Calculated properties

PdNiPt2Zr4 [Pm, monoclinic], +1.6% biaxial strain in the (001) plane by DFT-r2SCAN => volume 18.7 Å³ per atom
Sn2PtSe6 [C2/m], +2% biaxial strain in the (001) plane by rev-vdW-DF2 => volume 24.8 Å³ per atom
titanium(II) telluride [P-6m2, hexagonal] by optB88-vdW => volume 21.5 Å³ per atom [measured: TiTe (P63/mmc): volume 20.34 Å³/atom (diffraction)]
trirutile WNbLiO6 by DFT-PBEsol => volume 11.3 Å³ per atom [measured: volume 11.29 Å³/atom (diffraction)]
Pb2Sr3Ba3SbGe3 [C2, monoclinic], +1% biaxial strain in the (010) plane by SevenNet-l3i5 (machine-learned potential) => volume 36.1 Å³ per atom
Sc6Mg2O [Fm-3m, cubic], at 4.5 GPa by DFT-HSE06 => volume 19.7 Å³ per atom
Al4GaBSb6 [P3m1, trigonal] by LAK => volume 28.9 Å³ per atom
BiAg6Au2 [Immm, orthorhombic] by DFT-HSE06 => volume 19.0 Å³ per atom